Calculated properties

formula  symmetry  system  functional  remark  magnetic moment [μB per atom]  experiment
FeZnO2  C2/m  -  DFT (PBE)  not the ground state  0.0  -
KGdSiS4  P21/m  -  PBE+U  -  1.0  -
Mn3Ru3Ge2  Amm2  -  PW91  -  0.9  -
tetragonal RbNi4In2  I4/mcm, #140  -  DFT (PBE)  -  0.0  -
orthorhombic K2NiP2O7  P21212, #18  -  r2SCAN meta-GGA  -  0.0  -
Fe2RhCo  P4/mmm  +1.12% shear strain between [100] and [001]  DFT (PBE)  -  2.1  -
FeCl2  P42/mnm  -2.4% biaxial strain in the (001) plane, other dimensions held  DFT (PBE)  not the ground state  1.3  unstrained FeCl2 (R-3m): saturation moment per atom = 1.467 μB (single crystal, in a saturating field, 4.2 K, saturation magnetisation above the metamagnetic transition)
orthorhombic Ti6Co3Al7  Pmm2, #25  -  DFT (PBE)  -  0.0  -